First-principles data

| Formula | Symmetry | System | Method | Remark | Result | experiment |
|---|---|---|---|---|---|---|
| Al1 As3 Ga3 P1 | Pmm2, #25 | - | r2SCAN50 | - | calculated electronic band gap 4.04 eV | - |
| Ba3Sr4O7 | Immm | -1.2% uniaxial strain along [001] | PBEsol | - | calculated smallest direct gap 2.321 eV | - |
| Al2 As1 In4 P1 Sb4 | C2, #5 | at a pressure of 2 GPa | LDA | - | mean atomic volume 28.5 Å^3/atom | - |
| Bi4Se4IBr3 | Cm | - | r2SCAN+D3(BJ) | - | formation enthalpy -0.69 eV/atom | - |
| LuIrSi3 | I4mm | - | r²SCAN | - | minimum optical phonon frequency ω_min at the Γ point (imaginary modes negative) 81.84 cm⁻¹ | - |
| Mg1 S2 Zn1 | P4/mmm, #123 | - | r²SCAN | - | calculated smallest direct gap 1.410 eV | - |
| Se1 V2 | P4/nmm, #129 | with the lattice vectors of V₂Te | HSE06+D3(BJ) | - | minimum optical phonon frequency ω_min at the Γ point (imaginary modes negative) -152.7 cm⁻¹ | - |
| Fe1 O7 P2 Zn1 | P1, #1 | - | PBEsol | doubtful | lattice parameter c 5.680 Å | - |
| Ag2 Cu1 Pt3 | P-3m1, #164 | uniaxially strained by -1% along [11-20] | OFR2 | - | near-Fermi-level density of states (DOS, window half-width ≈ 0.2 eV) 0.420 states/eV per atom | - |
| yttrium orthovanadate | P4/nbm, #125 | - | PBEsol | - | mean atomic volume 11.5 Å^3/atom | YVO4 (I41/amd): volume 13.28 Å³/atom (diffraction) |
| silver indium diselenide | P3m1, #156 | - | MACE-MPA-0 (machine-learned potential) | - | B_0 41 GPa | AgInSe2 (chalcopyrite, I-42d): bulk modulus 42 GPa |
| Hf2C | P-3m1 | - | r2SCAN+SOC | - | calculated electronic band gap 0.00 eV | - |
| Ag2 Au3 In1 | P-6m2, #187 | - | PBEsol | without LO-TO splitting | top zone-centre optical mode 165 cm⁻¹ | - |
| In1 Mg2 Zr1 | P4/mmm, #123 | - | PET-OMat-S (machine-learned potential) | - | formation enthalpy -0.21 eV/atom | - |
| Ag1 Cd2 In1 O4 | I-42m, #121 | - | HSE06 | - | calculated electronic band gap 0.79 eV | - |
| S3 Se1 Zn4 | Cm, #8 | - | PBEsol | without LO-TO splitting | top zone-centre optical mode 323 cm⁻¹ | - |